DFT results

[HSE06] Br5 In1 K4 in I4/m, No. 87: theoretical minimum direct band gap = 3.779 eV
[HSE06] Cs1 Na1 Te1(100) slab in P4/nmm, No. 129, 10.5 Å film: theoretical minimum direct band gap = 2.590 eV
[HSE12] Ag1 Ga1 Te3 Zn1(010) slab in Cm, No. 8, 6.5 Å film: theoretical minimum direct band gap = 2.119 eV
[HISS+SOC] Ba7 O1 Sb4(010) slab in C2/m, No. 12, 8.5 Å film: theoretical minimum direct band gap = 0.998 eV
[HSE06] Cd3 Mg2 Te5(100) slab in C2, No. 5, 10.2 Å film: theoretical minimum direct band gap = 1.942 eV [experiment: Cd0.6Mg0.4Te (alloy, F-43m): band gap 2.35 eV (film, 5 K)]
[HISS+SOC] Au1 O1 Y1(100) slab in P4/nmm, No. 129, 7.6 Å film: theoretical minimum direct band gap = 0.758 eV
[HSE06] YAlO3 in Pmc21, (010) surface, 11.3 Å film: theoretical minimum direct band gap = 5.149 eV
[WC] Ge1 K2 Mg1 Se4(100) slab in I-42m, No. 121, 11.9 Å film: theoretical minimum direct band gap = 2.162 eV
[HSE06] Cd1 Na2 S4 Sn1(100) slab in I-4, No. 82, 6.4 Å film: theoretical minimum direct band gap = 3.207 eV
[LDA] B1 Ga1 P2(11-20) slab in P3m1, No. 156, 7.0 Å film: theoretical minimum direct band gap = 1.252 eV
[HISS] Sr2TiPtO6 in I4/m, (100) surface, 8.2 Å film: theoretical minimum direct band gap = 2.314 eV
[HSE12s] O5 Sr2 Zn3(010) slab in Immm, No. 71, 8.4 Å film: theoretical minimum direct band gap = 3.322 eV